Simulation summary

At the DFT-r2SCAN level, vanadium incorporated on the niobium sublattice in cubic AlFeMnNb (F-43m, no. 216) (1 of 8 replaced) (remark: doubtful) shows a cell parameter a of 6.129 Å, an average distance from the impurity site to the 8 nearest atoms of 2.600 Å and a lattice volume change on a per-atom basis of -0.721 %.

As measured, AmP (Fm-3m) has a = 5.711 Å. At the DFT-PBEsol level, cubic AmP (Fm-3m, no. 225) shows a cell parameter a of 5.631 Å, a calculated density of 10.19 g/cc, a mean nearest-neighbour (NN) spacing of 2.816 Å and a mean nearest-neighbour (NN) distance of phosphorus for a coordination number of 6 of 2.816 Å.

According to DFT-r2SCAN, a P_Te center in orthorhombic Se2TeY2 (Immm, no. 71) (1 of 7 replaced) has a cell parameter a of 4.225 Å, a cell parameter along the b axis of 5.648 Å, a lattice parameter c of 13.30 Å, an average distance from the impurity site to the 4 nearest atoms of 2.932 Å and a lattice volume change on a per-atom basis of -1.552 %.

According to DFT-r2SCAN, a Si_Ga center (6-fold site) in monoclinic Ga2N8Sc5Y (Cm, no. 8) (1 of 6 replaced) has a cell parameter a of 13.80 Å, a cell parameter along the b axis of 3.195 Å, a lattice parameter c of 10.63 Å and a lattice volume change on a per-atom basis of 0.083 %.

At the DFT-r2SCAN level, tetragonal ordered Hf0.5Ti0.5In0.5Al0.5 (P4mm, no. 99) shows a cell parameter a of 2.973 Å and a lattice parameter c of 8.482 Å.

At the DFT-r2SCAN level, a Ru_In center (site 3 of 4) in orthorhombic ordered In0.8Al0.2P0.8As0.2 (Imm2, no. 44) (1 of 20 replaced) shows a cell parameter a of 4.100 Å, a cell parameter along the b axis of 4.112 Å, a lattice parameter c of 29.42 Å, an average distance from the impurity site to the 4 nearest atoms of 2.291 Å and a lattice volume change on a per-atom basis of -1.275 %.

At the DFT-r2SCAN level, a F_O center (site 3 of 4) in orthorhombic Ca3Mn2O7 (Cmc21, no. 36) (1 of 28 replaced) (remark: not the ground state) shows a cell parameter a of 19.21 Å, a cell parameter along the b axis of 5.284 Å, a lattice parameter c of 5.288 Å, an average distance from the impurity site to the 2 nearest atoms of 1.999 Å and a lattice volume change on a per-atom basis of 1.097 %.

According to DFT-r2SCAN, Cu substituting for Mg in MgZn2Se3 (I-4m2) (11.1% Cu) has a cell parameter a of 4.046 Å, a lattice parameter c of 17.36 Å, an average distance from the impurity site to the 4 nearest atoms of 2.433 Å and a lattice volume change on a per-atom basis of -0.839 %.

At the DFT-r2SCAN level, orthorhombic ordered Cd0.75Zn0.25O (Cmmm, no. 65) shows a cell parameter a of 6.529 Å, a cell parameter along the b axis of 9.158 Å and a lattice parameter c of 3.280 Å.

At the DFT-r2SCAN level, Si substituting for C in Al2CO (P-4m2) (1 in 8) shows a cell parameter a of 3.354 Å, a lattice parameter c of 4.122 Å, an average distance from the impurity site to the 4 nearest atoms of 2.260 Å and a lattice volume change on a per-atom basis of 4.542 %.

According to DFT-r2SCAN, Ti substituting for Zr (site 2 of 2) in CaSc2Zr3N6 (P-1) (1 in 9) has a cell parameter a of 3.230 Å, a cell parameter along the b axis of 6.511 Å, a lattice parameter c of 7.246 Å, an average distance from the impurity site to the 6 nearest atoms of 2.237 Å and a lattice volume change on a per-atom basis of -1.131 %.

At the DFT-r2SCAN level, Hf substituting for V in TaVPt6 (P4/mmm) (1 in 4) shows a cell parameter a of 3.960 Å, a lattice parameter c of 7.898 Å, an average distance from the impurity site to the 12 nearest atoms of 2.820 Å and a lattice volume change on a per-atom basis of 0.987 %.

At the DFT-r2SCAN level, a Te_Br center (next to 2 Na and 4 Tl) in orthorhombic Br4NaTl3 (Cmmm, no. 65) (6.25% Te doping) shows a cell parameter a of 9.360 Å, a cell parameter along the b axis of 12.90 Å, a lattice parameter c of 4.563 Å, an average distance from the impurity site to the 6 nearest atoms of 3.249 Å and a lattice volume change on a per-atom basis of -0.960 %.

According to DFT-r2SCAN, a C_S center in NiAs-type STi (1 of 18 replaced) has a cell parameter a of 3.268 Å, a lattice parameter c of 6.343 Å, an average distance from the impurity site to the 6 nearest atoms of 2.257 Å and a lattice volume change on a per-atom basis of -1.092 %.

At the DFT-r2SCAN level, a Hg_Al center in tetragonal Al2Ti (I4/mmm, no. 139) (1 of 18 replaced) shows a cell parameter a of 2.880 Å, a lattice parameter c of 11.70 Å, an average distance from the impurity site to the 12 nearest atoms of 2.884 Å and a lattice volume change on a per-atom basis of 1.693 %.

At the DFT-r2SCAN level, Co2Pd2Ni3 (Imm2) shows a cell parameter a of 2.581 Å, a cell parameter along the b axis of 3.593 Å, a lattice parameter c of 18.12 Å, a calculated density of 10.01 g/cc, a mean nearest-neighbour (NN) spacing of 2.482 Å and a minimum interatomic distance of 2.374 Å.

At the DFT-r2SCAN level, Au8Ag (I4/mmm) shows a cell parameter a of 8.722 Å, a lattice parameter c of 4.141 Å, a calculated density of 17.75 g/cc, a mean nearest-neighbour (NN) spacing of 2.899 Å and a minimum interatomic distance of 2.895 Å.

At the DFT-PBEsol level, hexagonal Mn5Si (P-62m, no. 189) shows a cell parameter a of 4.235 Å, a lattice parameter c of 4.050 Å, a calculated density of 7.992 g/cc, a mean nearest-neighbour (NN) spacing of 2.403 Å and a minimum interatomic distance of 2.362 Å.

According to r²SCAN+D3(BJ), trigonal Se6TiZr2 (P-3m1, no. 164) has a cell parameter a of 3.713 Å and a lattice parameter c of 18.32 Å.

According to DFT-HSE06, Cd substituting for Zn in ZnGa2Se4 (P-42m) (16.7% Cd) has a cell parameter a of 5.482 Å, a lattice parameter c of 5.721 Å, an average distance from the impurity site to the 4 nearest atoms of 2.625 Å and a lattice volume change on a per-atom basis of 1.252 %.

At the DFT-r2SCAN level, a sheet of ZrTiI4 shows a cell parameter a of 3.764 Å, a cell parameter along the b axis of 6.822 Å and a thickness between the outermost atoms of 4.234 Å.

At the DFT-r2SCAN level, TiIrSi (Pnma) shows a cell parameter a of 6.258 Å, a cell parameter along the b axis of 3.851 Å, a lattice parameter c of 7.199 Å, a calculated density of 10.27 g/cc, a mean nearest-neighbour (NN) spacing of 2.481 Å and a mean nearest-neighbour (NN) distance of silicon for a coordination number of 9 of 2.566 Å.

At the DFT-PBEsol level, a (110) thin film of As2Cs2Ga2O (roughly 8 angstroms thick, using the ordered phase's crystallographic axes) shows a cell parameter a of 6.470 Å, a cell parameter along the b axis of 7.715 Å, a mean nearest-neighbour (NN) spacing of 2.371 Å and a thickness between the outermost atoms of 7.327 Å.

At the DFT-r2SCAN level, a B_C center in tetragonal C2SiTi (P-4m2, no. 115) (1 of 16 replaced) shows a cell parameter a of 3.199 Å, a lattice parameter c of 4.641 Å, an average distance from the impurity site to the 4 nearest atoms of 2.079 Å and a lattice volume change on a per-atom basis of 1.135 %.

At the DFT-PBEsol level, tetragonal CrMn2Si (P4/mmm, no. 123) shows a cell parameter a of 2.784 Å, a lattice parameter c of 5.486 Å, a calculated density of 7.419 g/cc, a mean nearest-neighbour (NN) spacing of 2.398 Å and a minimum interatomic distance of 2.396 Å.

According to DFT-r2SCAN, rhombohedral Pt2RhSc4Zn (R-3m, no. 166) has a cell parameter a of 4.624 Å, a lattice parameter c of 22.75 Å, a calculated density of 8.733 g/cc, a mean nearest-neighbour (NN) spacing of 2.805 Å and a minimum interatomic distance of 2.791 Å.

In experiments on Bi4GeTe7 (P-3m1), a = 4.348, c = 23.92 Å. At the r²SCAN+rVV10 level, trigonal Bi4GeTe7 (P-3m1, no. 164) shows a cell parameter a of 4.362 Å and a lattice parameter c of 24.25 Å.

According to DFT-r2SCAN, a Sr_Ba center (site 2 of 2) in trigonal Ba3O9ScZr2 (P-3m1, no. 164) (1 of 6 replaced) has a cell parameter a of 5.921 Å, a lattice parameter c of 7.249 Å, an average distance from the impurity site to the 12 nearest atoms of 2.946 Å and a lattice volume change on a per-atom basis of -0.965 %.

At the DFT-r2SCAN level, Zn substituting for In in Sc3AuIn2 (P4/mmm) (1 in 8) shows a cell parameter a of 3.405 Å, a lattice parameter c of 10.91 Å, an average distance from the impurity site to the 14 nearest atoms of 3.213 Å and a lattice volume change on a per-atom basis of -1.453 %.

According to DFT-r2SCAN, a Zn_Cd center in orthorhombic CdCu2S4Sn (Pmn21, no. 31) (1 of 4 replaced) has a cell parameter a of 7.790 Å, a cell parameter along the b axis of 6.696 Å, a lattice parameter c of 6.400 Å, an average distance from the impurity site to the 4 nearest atoms of 2.371 Å and a lattice volume change on a per-atom basis of -1.616 %.

At the DFT-r2SCAN level, monoclinic Al6AsN3P2 (Pm, no. 6) shows a cell parameter a of 6.086 Å, a cell parameter along the b axis of 3.482 Å and a lattice parameter c of 8.472 Å.

According to DFT-PBEsol, CdIn4Sb4Se (Cm) has a cell parameter a of 7.917 Å, a cell parameter along the b axis of 4.571 Å and a lattice parameter c of 18.69 Å.